First-principles data

crystal  space group  functional  volume [Å^3/atom]  experiment
triclinic As₂CuPbS₅Tl  P1̄  HSE  25.1  -
LuMoO4  P2/c  r²SCAN  11.7  -
cubic BeRu₂Ta  Fm3̄m  r²SCAN  13.5  -
orthorhombic LiNi₂O₄  Imma  r2SCAN+U  9.2  -
rhombohedral MoW₇  R3̄m  r²SCAN  15.9  -
SrLaTe2  R-3m  GGA-PBEsol  33.9  -
trigonal Cu₂Zn  P3̄m1  rev-vdW-DF2  12.5  -
BaHo2NiO5  Immm  r2SCAN+U  13.5  volume 13.48 Å³/atom (diffraction)
monoclinic N₂ScTi₂  C2/m  r²SCAN  12.1  -
orthorhombic Sn₄Sr  Cmcm  r²SCAN  29.0  volume 28.32 Å³/atom (293 K, diffraction)
MgSb2Se4  R-3m  r2SCAN+rVV10  25.5  -
triclinic Cu₂Se₂SnTe₂Zn  P1  r²SCAN  25.8  -
tetragonal HgTi  P4/mmm  r²SCAN  18.6  volume 18.29 Å³/atom (diffraction)
monoclinic P₈Sr₅  C2/m  r2SCAN+rVV10  25.6  -
rhombohedral Mg₄NaP₃  R3̄m  r2SCAN+rVV10  21.2  -
β-As₂Mg₃  P3̄m1  r2SCANh  21.1  As2Mg3 (Pn-3m): volume 22.70 Å³/atom (diffraction)
β-O₂Pb  P4₂/mnm  r²SCAN  14.2  volume 13.87 Å³/atom (diffraction)
Mn3(AsO4)2  P21/c  r2SCAN+U  13.1  volume 13.01 Å³/atom (293 K, diffraction)
rhombohedral Al₃CoO₆  R3  r2SCAN+U  8.5  -
monoclinic Sb₃SiZr₂  P2₁/m  r²SCAN  22.5  -
trigonal In₂Mg₂S₄Se  P3̄m1  HSE06+D3  22.1  -
hexagonal Cd₃Si₅Sr₄  P6₃/mmc  r²SCAN  25.7  -
epsilon1-Cu₃Ge  Pmmn  OFR2  12.2  -
tetragonal BiBrO₂Pb  I4mm  HSE06+D3  19.5  -
Pu2Sn  P63/mmc  r²SCAN  27.7  -
monoclinic Ga₂Ni₄Pr₃  C2/m  r²SCAN  19.1  -
orthorhombic IrOTi₃  Cmcm  vdW-DF-cx  13.2  -
monoclinic CaO₆V₄  P2₁/m  r2SCAN+U  10.5  -
monoclinic MnPt₂Se₆  C2/m  r²SCAN  23.6  -
BaYAgSe3  Cmcm  HSEsol  26.1  volume 26.36 Å³/atom (diffraction)
orthorhombic PtSr₃Zn₃  Imm2  r²SCAN  27.9  -
monoclinic PdTe₅  P2/m  r2SCAN+rVV10  28.6  -